First-principles data

Within r2SCAN+D3(BJ), CTe₂ (carbon ditelluride) (Pbcn) (at 1.5 GPa) is found to have a calculated minimum direct energy gap of 0.645 eV. Zr₂SnSrO₆ (R3) was studied in GW (G0W0@HSE06), where its calculated minimum direct energy gap equals 4.779 eV. CuBSSe (Cc) (+1.6% biaxial strain in the (100) plane) was studied in GGA-PBEsol, where its calculated minimum direct energy gap equals 1.261 eV. Within HSE06, La₄GeZrO₁₀ (Amm2) (on the lattice of La4HfZrO10) is found to have a calculated minimum direct energy gap of 4.688 eV and a median photon energy of the optical transitions of 9.902 eV. Bi₂CaS₄ (I422) was studied in HSE06, where its calculated minimum direct energy gap equals 1.434 eV. C₄H₅NO₃ (P2₁2₁2₁) (at 2 GPa) was studied in GW (G0W0@r2SCAN), where its calculated minimum direct energy gap equals 7.251 eV. Al₂Ga₅InAs₈ (C2) (at 4.5 GPa) was studied in HSE06, where its calculated minimum direct energy gap equals 1.755 eV and its directionally averaged hole effective mass (harmonic mean) equals 0.187 mₑ. Within r2SCAN+D3(BJ), CF₂OS (P2₁/c) (-2.25% biaxial strain in the (010) plane) is found to have a calculated minimum direct energy gap of 3.622 eV. Within LC-ωPBE, elemental silicon-I is found to have a calculated minimum direct energy gap of 8.000 eV and a median photon energy of the optical transitions of 9.476 eV. When it is measured, the smallest direct gap is 3.5 eV (approximate value). Zn5STe4 (Imm2) was studied in HSE06, where its calculated minimum direct energy gap equals 2.043 eV. Within PBEsol+D3(BJ), C₃₀H₁₂O₄ (P-1) (at 8 GPa) is found to have a calculated minimum direct energy gap of 1.134 eV. Experimentally, C30H12O4 (P-1) has an optical gap of 2.2 eV (film, UV-vis absorption onset). Pb2HgO2Cl2 (C2/m) (+2.4% biaxial strain in the (010) plane) was studied in rev-vdW-DF2, where its calculated minimum direct energy gap equals 2.672 eV. C3H5AuClN (P21/m) (at 8 GPa) was studied in HSE06+D3, where its calculated minimum direct energy gap equals 4.008 eV and its directionally averaged hole effective mass (harmonic mean) equals 1.545 mₑ. MgRaAsH (P3m1) was studied in HSE06, where its calculated minimum direct energy gap equals 2.861 eV and its directionally averaged hole effective mass (harmonic mean) equals 0.789 mₑ. Bi₂Sr₂O₇ (C2/m) was studied in HSE06, where its calculated minimum direct energy gap equals 2.730 eV. Mg2FeH6 (Fm-3m) was studied in HSE06, where its calculated minimum direct energy gap equals 4.268 eV and its median photon energy of the optical transitions equals 8.630 eV.